Calculated properties

At the r²SCAN level, Y4PS3 in I4/mmm shows a colour CIELAB (L*) of 72, a colour CIELAB (a*) of 26, a colour CIELAB (b*) of 64 and a colour CIELAB (C*) of 69.
According to r2SCAN+rVV10, the potassium manganese plutonium sulfide K₃MnPu₂S₆ in C2/m, No. 12 has a mean Bader basin volume (K) of 20.7 Å³, a mean Bader basin volume (Mn) of 12.6 Å³, a mean Bader basin volume (Pu) of 19.6 Å³ and a mean Bader basin volume (S) of 31.1 Å³.
According to r²SCAN, the lanthanum zinc phosphide La₂ZnP₄ in P4̄m2, No. 115 has a permittivity at 633 nm (ε1) of 4.7 and a permittivity at 633 nm (ε2) of 6.3.
At the r²SCAN level, the Sr-Au-Zn compound SrAu₉Zn₂ in I4₁/amd, No. 141 shows a permittivity at 633 nm (ε1) of -17 and a permittivity at 633 nm (ε2) of 7.5.
According to r²SCAN, the La-Ru-Al compound La₂Ru₂Al in C2/c, No. 15 has a formation energy of -0.43 eV/atom.
At the r²SCAN level, the neodymium gold antimonide NdAuSb in P6₃/mmc, No. 194 shows an electrons per atom (filled shells, Sb 5p) of 3.8 and a band centre from the Fermi level (filled shells, Sb 5p) of -3.44 eV.
At the r²SCAN level, the Sr-Au-Sn-Bi compound Sr₂Au₃Sn₄Bi in P4̄m2, No. 115 shows a permittivity at 633 nm (ε1) of -1.7 and a permittivity at 633 nm (ε2) of 23.
At the r²SCAN level, Sc₆Ge₂AsS₃ in C2/m, No. 12 shows a resistivity times mean free path along worst axis of 34.4 ×10⁻¹⁶ Ω m².
At the r²SCAN level, Sc₄PSe₃ in Cmmm, No. 65 shows a states at the Fermi level per eV per atom of its element (Sc 3d) of 0.84, a states at the Fermi level per eV per atom of its element (P 3p) of 0.038 and a states at the Fermi level per eV per atom of its element (Se 4p) of 0.060.
According to r²SCAN, the titanium niobium germanide Ti₂NbGe₂ in P4/mbm, No. 127 has a quadrupole coupling size (Nb) of 10.3 MHz, a highest NQR line (Nb) of 1.71 MHz, a field gradient Vzz (Ge) of -6.82 ×10²¹ V/m², a field gradient's asymmetry (Ge) of 0.73, a quadrupole coupling size (Ge) of 32.3 MHz and a highest NQR line (Ge) of 5.15 MHz.
According to r²SCAN, the Mo-Ni-Rh compound Mo₅NiRh₆ in Immm, No. 71 has a mean Bader charge (Mo) of 0.73 e, a mean Bader charge (Ni) of -0.04 e and a mean Bader charge (Rh) of -0.60 e.
According to r2SCAN+U, Mn3Cr2Nb(PO4)6 in P1 has an elastic constant (C11) of 177 GPa, an elastic constant (C12) of 86.0 GPa, an elastic constant (C13) of 82.3 GPa, an elastic constant (C22) of 193 GPa, an elastic constant (C23) of 106 GPa and an elastic constant (C33) of 217 GPa.
At the r2SCAN+rVV10 level, SnInO₂F in P4mm, No. 99 shows a distance to the next valence band of 2.26 eV.
At the r2SCAN+U level, KPu2SnCl8 in P2/m shows a volume of 32.2 Å³/atom.
According to r²SCAN, the bismuth nickel aluminum oxide Bi₂NiAlO₆ in R3, No. 146 has a Neel temperature of 60 K, a mean field temperature of 78 K and a Curie Weiss temperature of -82 K.
At the r2SCAN+U level, YbTi(PO4)2 in C2/m shows a plasma frequency of 0.48 eV, a rms Fermi velocity of 0.60 ×10⁵ m/s, a resistivity times mean free path of 145 ×10⁻¹⁶ Ω m², a lowest plasma frequency of 0.06 eV, a highest plasma frequency of 0.71 eV and a resistivity times mean free path along best axis of 64.2 ×10⁻¹⁶ Ω m².
At the r²SCAN level, RbLiZnH4 in P21/m shows a quadrupole coupling size (Li) of 0.052 MHz, a highest NQR line (Li) of 0.030 MHz, a field gradient Vzz (Zn) of -3.10 ×10²¹ V/m², a field gradient's asymmetry (Zn) of 0.98, a quadrupole coupling size (Zn) of 9.15 MHz and a highest NQR line (Zn) of 2.43 MHz.
At the r2SCAN+rVV10 level, the strontium calcium tin phosphide SrCaSn₂P₂ in P4mm, No. 99 shows a resistivity times mean free path along worst axis of 76.8 ×10⁻¹⁶ Ω m².
According to HSE06, CaBiO2F in P21/m has a calculated least direct gap of 4.06 eV, a calculated band gap with spin-orbit coupling of 3.40 eV and a calculated least direct gap with spin-orbit coupling of 3.90 eV.
At the r²SCAN level, the nickel copper carbide Ni₃CuC in Pm3̄m, No. 221 shows a wavelength (dip in reflectance) of 410 nm and a reflectance (dip in reflectance) of 29 %.
According to r²SCAN, the rubidium thallium palladium oxide Rb₂Tl₂PdO₆ in C2/m, No. 12 has an electron mass (at 17° from a) of 0.50 m_e, an electron mass (along b) of 0.55 m_e and an electron mass (at 17° from the normal to the ab plane) of 0.65 m_e.
According to r²SCAN, the Zr-Zn compound ZrZn₂ in P6/mmm, No. 191 has a volume of 17.0 Å³/atom. As measured, ZrZn2 (Fd-3m) has a volume of 16.86 Å³/atom (diffraction).
According to r²SCAN, the mercury beryllium selenide HgBeSe₂ in P4̄m2, No. 115 has a gap slope with pressure of 37.3 meV/GPa, a calculated gap slope with log volume of -2.33 eV, a calculated least direct gap slope with log volume of -2.33 eV and a hydrostatic bulk modulus of 62.6 GPa.
According to r²SCAN, PbYCuSe2S in Cmcm has a distance to the next valence band of 0.00 eV.